compound, symmetry, case, method, result, measured
monoclinic BaS2Sn, #14, under uniaxial strain of +2% in the [010] direction, DFT (PBEsol), volume 28.5 Å³ per atom, unstrained BaS2Sn (P21/c): volume = 28.57 Å³/atom (diffraction)
PtCoB2, P21/m, -, DFT (PBEsol), density of states within about 0.2 eV of the Fermi level 0.510 states/eV per atom, -
2H-AlP, -, -, PBE0@PBE, calculated smallest direct gap 3.866 eV, AlP (F-43m): smallest direct gap = 3.62 eV (experimental value from Madelung's handbook)
W2Se3Te, -, "sheet, -3% uniaxial strain in its plane, at right angles to a shortest lattice vector", DFT (PBEsol), transverse strain in the plane 0.569 %, -